Computed values

| crystal | space group | system | method | remark | result | expt. |
|---|---|---|---|---|---|---|
| ThHg2 | P63/mmc | -2.4% biaxial strain in the (10-10) plane | MACE-MPA-0 (machine-learned potential) | - | V/N 25 Å³ per atom | unstrained ThHg2 (P63/mmc): volume 24.96 Å³/atom (diffraction) |
| CuCd2GaS4 (copper cadmium gallium sulfide) | I-42m, no. 121 | - | r2SCAN | - | hole effective mass (harmonic mean over directions) 0.636 m_0; arithmetic mean of the Voigt and Reuss shear moduli 24.27 GPa; Hill-averaged Young's modulus 65.31 GPa; single-crystal elastic constant C11 87.20 GPa; single-crystal elastic constant C12 58.60 GPa | - |
| CuBi2S4 (copper bismuth sulfide) | - | two-dimensional structure | PBE | - | DOS within ~0.2 eV of EF 0.558 states/eV per atom | - |
| BiSeBr | Pnma | - | r2SCAN | - | calculated minimum vertical band gap 1.963 eV | BiSeBr (Pnma): smallest direct gap 1.54 eV (film, room-temperature photoluminescence peak) |
| Fe-Pd-Pt compound FePd2Pt | Pmmm, no. 47 | - | PET-OMat-S (machine-learned potential) | - | formation energy -0.1 eV/atom | - |
| ordered Mo0.5W0.5SSe | P-6m2, no. 187 | - | rSCAN | - | hole effective mass (harmonic mean over directions) 0.720 m_0 | - |
| CsAsO2 | P63/mmc, no. 194 | - | MACE-MPA-0 (machine-learned potential) | - | formation energy -1.0 eV/atom | - |
| ordered Al1.5Ga0.5O3 | Cm, no. 8 | biaxially strained by -4.5% in the (010) plane, cell otherwise fixed | PET-MAD-S 1.6 (machine-learned potential) | - | lowest Γ-point phonon frequency excluding acoustic modes (imaginary reported as negative) 167.1 cm^-1 | - |
| Ti-Mo compound TiMo | Cmmm, no. 65 | - | LAK | - | formation energy 0.0 eV/atom | - |
| ordered Ga0.75Al0.25N | P3m1, no. 156 | uniaxially strained by +1% along [0001] | PBE | - | unit cell dimension a 3.190 Å; cell parameter along the c axis 10.49 Å; mass per unit volume 5.248 g/cc; mean nearest-neighbor separation 1.946 Å; minimum distance from N to its nearest neighbors 1.916 Å; distance from nitrogen to the furthest atom in its first coordination sphere 1.995 Å | - |
| AuCuSn2 | P-3m1 | - | PBEsol | - | formation energy -0.2 eV/atom | - |
| ordered Mg0.5Cd0.25Zn0.25O | P4/mmm, no. 123 | uniaxially strained by +1% along [110] | PBE | - | average Poisson strain -0.267 % | - |
| Sr4AuInN2 (strontium gold indium nitride) | Amm2, no. 38 | uniaxially strained by +1.2% along [100] | PBE | - | E_strain 0.753 meV/atom; longitudinal stress in uniaxial tension (+) or compression (−) 0.882 GPa | - |
| ordered Cd0.5Zn0.5S0.5Se0.5 | P3m1, no. 156 | at 4 GPa | HSE06@PBE | - | calculated energy gap 1.7 eV | Cd0.5Zn0.5S0.5Se0.5 (wurtzite, P63mc): band gap 2.45 eV (film, 300 K, optical transmission) |
| ordered Mg0.5Zn0.5Se | P3m1, no. 156 | - | HSE06 | - | calculated minimum vertical band gap 2.651 eV | - |
| lacunar spinel Mo4GaSe8 | - | biaxial ε∥ = +0.8%, (001) plane | PBEsol | doubtful: the smearing may have much effect on the result | total magnetic moment per atom 0.1 μB per atom | - |